Simulation summary

Formula & Symmetry & Case & Functional & Remark & Result & observed \\
\hline
CrFeO3 (chromium iron oxide) & R32, #155 & under biaxial strain of +2.25% in the (11-20) plane & PET-OMat-S (machine-learned potential) & - & ΔE vs. the undeformed cell 10.23 meV per atom; average in-plane stress (tensile positive) 6.837 GPa & - \\
vanadium disulfide (VS2) & - & 2D sheet, -3% in-plane uniaxial strain perpendicular to the shortest lattice vector & PET-OMat-S (machine-learned potential) & - & ΔE vs. the undeformed cell 7.437 meV per atom; in-plane uniaxial stress (+ tensile, − compressive) -2.780 N/m & - \\
BaCdBiF (barium cadmium bismuth fluoride) & P4/nmm, #129 & +2% strain along [001], no Poisson relaxation & r²SCAN & - & ΔE vs. the undeformed cell 1.458 meV per atom; σ (uniaxial, tension positive) 0.851 GPa & - \\
rhombohedral molybdenum diboride & - & - & SevenNet-0 (machine-learned potential) & - & volume per atom 9 Å3/atom & MoB2 (P6/mmm): volume = 8.14 Å³/atom (diffraction) \\
Zr3AlN & Cmcm & -1% biaxial strain in the (001) plane & GGA-PBE & - & maximum distance from N to its first-shell neighbors 2.322 Å; (001) out-of-plane strain 0.679 % & - \\
LuAP (LuAlO3) & R32, #155 & - & optB86b-vdW & - & conduction-band effective mass 0.39 m_0 & - \\
β-copper(II) selenide & - & - & GGA-PBEsol & - & electronic density of states near the Fermi level (within about 0.4 eV) 0.352 states/eV per atom & - \\
thallium(I) sulfide (Tl2S) & - & 2D sheet & HSE06@PBE & - & calculated bandgap 1.9 eV & - \\
Ga4N2PAs & I-42m, #121 & under biaxial strain of +1% in the (110) plane & GGA-PBEsol & - & calculated bandgap 0.0 eV & - \\
Ca3AsNbO7 & I4mm, #107 & - & PBE+D3(BJ) & - & mass density 4.097 g cm⁻³; ⟨d_NN⟩ 2.046 Å; cell parameter a 3.986 Å; length of lattice vector c 20.41 Å; average distance from the Nb site to its 6 nearest neighbors 1.991 Å & - \\
MnVP2 (manganese vanadium phosphide) & P-3m1, #164 & - & SevenNet-0 (machine-learned potential) & doubtful: it relaxed to a cell whose proportions differ from the given one's by over 8% & ΔH_f -0.7 eV/atom & - \\
rock-salt HfC & Fm-3m & -1% uniaxial strain along [001] & GGA-PBE & - & electronic density of states near the Fermi level (within about 0.2 eV) 0.141 states/eV per atom; ΔE vs. the undeformed cell 2.087 meV per atom; σ (uniaxial, tension positive) -4.986 GPa & - \\
cubic barium titanate & Pm-3m, #221 & under biaxial strain of +0.75% in the (001) plane & r²SCAN & - & conduction-band effective mass 0.62 m_0 & unstrained BaTiO3 (P4mm): electron mass = 6.5 m_e \\
Sr2BiTaO6 (strontium bismuth tantalum oxide) & R-3, #148 & under biaxial strain of +2% in the (0001) plane & GGA-PBEsol & - & (0001) out-of-plane strain -1.578 % & - \\
fcc copper & - & uniaxial strain ε = +2% along [111] & GGA-PBEsol & - & cell parameter a 3.575 Å; mass density 9.242 g cm⁻³; ⟨d_NN⟩ 2.507 Å; shortest center-to-vertex distance in the Cu coordination polyhedron 2.507 Å; maximum distance from Cu to its first-shell neighbors 2.549 Å; mean transverse normal strain -0.475 % & unstrained Cu (Fm-3m): a = 3.615 Å (291 K, X-ray diffraction), density = 8.92 g/cm³ (annealed) \\
AgAl5S8 & F-43m & - & AM05 & - & calculated minimum direct band gap 1.313 eV & - \\